Simulation summary

formula, symmetry, case, measured, method, remark, ionization energy [eV]
TiGeO4(010) surface, Cmmm, film thickness 12.9 Å, -, PBEsol, -, 7.80
2H-tin disulfide, P-3m1, "2D slab, 4 monolayers", "SnS2 (P-3m1): ionisation energy 6.44 eV (single crystal, 300 K, slight surface contamination, possible band bending, XPS)", HSE06@PBE, -, 7.16
zinc blende copper(I) chloride(110) surface, F-43m, film thickness 5.6 Å, -, r²SCAN, -, 5.50
Ge2Si, Pmn21, "(100) surface, 6.0 Å film, hydrogen-capped", -, TPSS, -, 4.76
ordered Hf0.5Ti0.5O2(100) surface, C2/m, film thickness 5.1 Å, -, WC, -, 5.69
cesium hexabromoselenate(111) surface, Fm-3m, film thickness 6.2 Å, -, r²SCAN, -, 6.53
Mg5ZnO6, C2/m, "(100) surface, 12.7 Å film", -, r²SCAN, -, 5.21
o-hafnia(100) surface, Pca21, film thickness 10.4 Å, -, PW91, -, 7.20
Zn2GeS4, I-42m, "(101) surface, 9.3 Å film", -, HSE06@PBE, -, 6.96
ordered Zr0.5Ti0.5PCl, -, 2D slab, -, PBEsol, doubtful, 6.24
β-gallium(II) sulfide, P63/mmc, "2D slab, 3 monolayers", GaS (P63/mmc): ionisation energy 6.5 eV (ultraviolet photoemission in ultrahigh vacuum), LDA, -, 5.99
HfZrO4, Pmmn, "(100) surface, 3.6 Å film", -, PBEsol, -, 6.12